compound  space group  case  functional  result  experimental value
cubic DyGa2Sn14  F-43m  -  r2SCAN  volumetric mass density 5.77 g/cm^3; energy above the convex hull of competing phases 86 meV atom⁻¹; DOS at E_F 0.29 per eV per atom  -
Mg2BN2Cl  P63/mmc  -  HSE06  total magnetic moment per atom 0.0 Bohr magnetons per atom  -
rhombohedral In3O3N  R-3m  -  HSE06  calculated band gap 1.3 eV  -
B2 FeSi  -  -  r2SCAN  bulk modulus B_0 273 GPa  bulk modulus 225 GPa (powder, experimental equation of state to 67 GPa)
hexagonal KUS3  P63/mmc  -  r2SCAN  calculated Kane parameter E_p for the transition across the lowest direct bandgap 0.00 eV  -
trigonal LaZnGaAs2O  P-3m1  temperature: 300  Boltzmann equation in PET-MAD, on a structure that the potential relaxed and DFT didn't  direction-averaged lattice thermal conductivity at room temperature from the phonon BTE with a machine-learning interatomic potential 4.97 W/mK; MLIP-BTE lattice thermal conductivity κ_L in the best-conducting direction at room temperature 7.03 W/mK; Boltzmann-transport lattice thermal conductivity κ_l along the poorest-conducting direction at room temperature from a machine-learned force field 0.83 W/mK; MLIP-based Boltzmann-transport lattice thermal conductivity anisotropy (highest/lowest direction) at room temperature 8.51; average isotopically pure lattice thermal conductivity at room temperature (BTE, machine-learning potential) 5.05 W/mK; mean relative phonon linewidth at room temperature (BTE, machine-learning potential) 1.78 %  -
monoclinic CrTiO2N  Cc  -  r2SCAN  mean linear thermal expansion coefficient at room temperature within the full quasi-harmonic approximation (r2SCAN) 5.4 ppm/K; fraction of the positive contribution to thermal expansion canceled by modes with negative Grüneisen parameters at room temperature (r2SCAN) 0.00 %; ratio of lattice thermal conductivity to coefficient of linear thermal expansion at room temperature (r2SCAN) 3.67 MW/m  -
tetragonal ScZnSb  P4/nmm  -  r²SCAN+rVV10  total magnetic moment per atom 0.0 Bohr magnetons per atom  -